HSE06@PBE gives BaAl2ZrO6 (P4/mmm) (at 2.5 GPa) a calculated lowest direct bandgap of 4.086 eV.
GGA-PBEsol gives zincblende zinc oxide a calculated lowest direct bandgap of 0.544 eV. Measurements on it find a band gap of 3.27 eV (zinc blende).
LDA predicts that germanium monosulfide (R3m, no. 160) (-1.5% biaxial strain in the (0001) plane) has a calculated lowest direct bandgap of 0.284 eV. In experiments on unstrained GeS (Pnma), the smallest direct gap is 1.59 eV (single crystal, 295 K, photoreflectance).
HSE gives Ba2BiTaO6 (C2/m, no. 12) a calculated lowest direct bandgap of 3.532 eV. As measured, Ba2BiTaO6 (R-3) has a band gap of 3.2 eV (film, 40 nm, optical absorption).
LDA gives cesium calcium hydride (Pm-3m, no. 221) a calculated lowest direct bandgap of 2.668 eV.
GLLB-SC predicts that Pb2ZrTiO6 (P4mm) (at 2.5 GPa) has a calculated lowest direct bandgap of 3.556 eV.
LDA gives zinc telluride (P63mc, no. 186) a calculated lowest direct bandgap of 1.323 eV. In the lab, ZnTe (F-43m) shows a band gap of 2.39 eV (2 K).
GGA-PBE gives In2GeSiO7 (Cm, no. 8) a calculated lowest direct bandgap of 2.585 eV.
HSEsol gives mercury(I) tellurite (Pma2, no. 28) a calculated lowest direct bandgap of 3.245 eV.
HSEsol gives tetragonal strontium hafnate (I4/mcm, no. 140) (-1.5% biaxial strain in the (001) plane) a calculated lowest direct bandgap of 5.686 eV. In the lab, SrHfO3 (Pnma) shows a band gap of 6.1 eV (film, spectroscopic ellipsometry).
HSE06@PBE predicts that NaInClI (P4/mmm, no. 123) has a calculated lowest direct bandgap of 1.247 eV.
PBEsol+D3(BJ) predicts that Ga4TeSe2S (P3m1, no. 156) has a calculated lowest direct bandgap of 0.458 eV.
LDA gives Cd2STe (P-4m2, no. 115) (+1.5% biaxial strain in the (110) plane, other dimensions held) a calculated lowest direct bandgap of 0.425 eV.
GW (G0W0@PBE) predicts that CdZnS2 (P-4m2, no. 115) has a calculated lowest direct bandgap of 2.260 eV.
GW (G0W0@PBE) gives HfZrS3Se (P3m1, no. 156) (+1.2% biaxial strain in the (0001) plane) a calculated lowest direct bandgap of 2.039 eV.
GGA-PBEsol gives fluorite CdF2 (Fm-3m) a calculated lowest direct bandgap of 3.191 eV. In the lab, it shows a smallest direct gap of 8.7 eV.